PET-OMat-S (machine-learned potential) predicts that VNb2 (I4/mmm) has an elastic constant C11 of 214.5 GPa, an elastic constant C12 of 144.7 GPa, an elastic constant C13 of 146.4 GPa, an elastic constant C33 of 214.1 GPa and an elastic constant C44 of -22.85 GPa.
SCAN gives CaY3 (Pmm2) a formation energy of 0.1 eV per atom.
DFT-PBEsol gives Al2BP3 (I-4m2) a volume of 17 Å³ per atom.
r²SCAN+D3(BJ) predicts that ZrVS4 (Cm) (cell parameters taken from ZrMoS4) (remark: without LO-TO splitting) has a highest zone-center phonon frequency of 390 cm⁻¹.
DFT-PBEsol predicts that In6NP2As3 (P3m1) has a lowest optical phonon at the zone centre (negative if imaginary) of 27.65 cm⁻¹.
DFT (LDA) predicts that Be4IrAl (F-43m) has a mean electron effective mass of 0.20 electron masses.
HSE06+D3 predicts that O (P3_221) has a calculated band gap of 6.6 eV.
DFT-PBEsol predicts that Zn2SnSiSb3P (P1) (remark: doubtful: the gap is so narrow that the bands may be inverted) has a hole mass (harmonic mean over directions) of 0.092 m_e.
MVS gives MgGa2SiN4 (I-42m) ((001) plane strained biaxially by +3%) a calculated band gap of 3.4 eV.
DFT-PBEsol predicts that MoRhPt2Al4 (P4mm) has a lowest optical phonon at the zone centre (negative if imaginary) of 71.78 cm⁻¹.
DFT-HSE06 predicts that BaNb2O6 (C2/m) (-1.6% uniaxial strain along [001]) has a calculated band gap of 5.0 eV. When unstrained BaNb2O6 (C2221) is measured, the band gap is 3.84 eV (powder, diffuse reflectance).
DFT-PBEsol predicts that ordered BeZn1.5Cd0.5SeTe2 (C2) (uniaxial [100] strain of +1%) (remark: without LO-TO splitting) has a highest zone-center phonon frequency of 464 cm⁻¹.
DFT-PBEsol gives CsNaCdS2 (I-4m2) a lowest optical phonon at the zone centre (negative if imaginary) of 40.81 cm⁻¹, a mean electronic relative permittivity of 4.773 and a long-wavelength refractive index (mean over directions) of 2.185.
DFT-r2SCAN predicts that SrCuZn2Sn (Imm2) (on the lattice of SrAuZn2Sn) has a resistivity at 300 K of 26 μΩ cm.
DFT-r2SCAN gives ordered Cs0.5K0.5SbO2 (C2) (remark: without LO-TO splitting) a highest zone-center phonon frequency of 623 cm⁻¹.
DFT-PBEsol gives In5N4P (R3m) (under uniaxial strain of -2.25% in the [0001] direction, other dimensions fixed) a density of states within about 0.2 eV of the Fermi level of 0.064 states/eV per atom, an energy relative to the unstrained cell of 5.906 meV/atom and a uniaxial stress, positive in tension of -4.899 GPa.
DFT-r2SCAN gives Hf3TaCN3 (P3m1) a resistivity at 300 K of 50 μΩ cm.
DFT-r2SCAN gives LiYAuGa (F-43m) (remark: doubtful) a mean Fermi velocity of 6.836 10⁵ m/s.
DFT-r2SCAN predicts that Y2AsTe (R3m) has a resistivity from phonons at 300 K (in the basal plane) of 34.07 μΩ cm, a resistivity from phonons at 300 K (along c) of 246.7 μΩ cm, an electron-phonon coupling constant λ of 0.333 and an electrons' mean free path at 300 K of 5.104 nm.
DFT-r2SCAN predicts that Rb2KInI4 (P2/m) (remark: doubtful) has a hole mass (harmonic mean over directions) of 1.598 m_e.
BLYP predicts that BaLaCd2Zn2 (P-3m1) has a volume of 29 Å³ per atom.
r²SCAN+D3(BJ)-ATM predicts that Bi2Si2O7 (C2/m) has a hole mass (harmonic mean over directions) of 0.940 m_e.
SCAN+rVV10 gives Hf3Te2 (I4/mmm) a calculated band gap of 0.0 eV.
SevenNet-l3i5+D3(BJ) (machine-learned potential) predicts that γ-GaSe (uniaxial [1-100] strain of -1%) has a volume of 24 Å³ per atom. Experiment gives unstrained GaSe (P63/mmc) a volume of 24.24 Å³/atom (diffraction).
DFT-r2SCAN predicts that Ti2Rh (I4/mmm) (uniaxial [001] strain of -3%) has a lattice constant a of 3.076 Å, a lattice constant c of 9.512 Å, a density of 7.328 g/cm³, a mean distance to the nearest neighbour of 2.666 Å, a shortest distance from Ti to its first shell of neighbours of 2.666 Å and a longest distance from Ti to its first shell of neighbours of 3.215 Å. In the lab, unstrained Ti2Rh (MoSi2 type, I4/mmm) shows a = 3.06, c = 9.81 Å (alloy with 30 at.% Rh). In the lab, unstrained Ti2Rh (phase not stated) shows a density of 6.76 g/cm³.
r²SCAN+SOC predicts that HfZrLiZn (P4mm) has a density of states within about 0.2 eV of the Fermi level of 0.983 states/eV per atom and a mean Fermi velocity of 2.348 10⁵ m/s.
DFT-PBEsol gives Na2Ba2BiSb (P-4m2) a mean electron effective mass of 0.18 electron masses.
HSEsol predicts that Nb2Ti3Mn (R-3m) (remark: doubtful: the k-mesh, or the interpolation on it, may be too coarse) has a density of states within about 0.2 eV of the Fermi level of 0.539 states/eV per atom.
DFT-r2SCAN predicts that Ba4As (Pm-3m) has a lattice constant a of 6.564 Å, a density of 3.665 g/cm³ and a mean distance to the nearest neighbour of 3.554 Å.
DFT-PBEsol predicts that TaNbPt3 (Cmcm) has a calculated band gap of 0.0 eV.
DFT-PBEsol gives famatinite-type In0.75Ga0.25As (I-42m) a formation energy of -0.2 eV per atom.
DFT (LDA) gives V3WSi2 (Fmm2) (cell parameters taken from Ta3WSi2) a density of states within about 0.2 eV of the Fermi level of 1.183 states/eV per atom.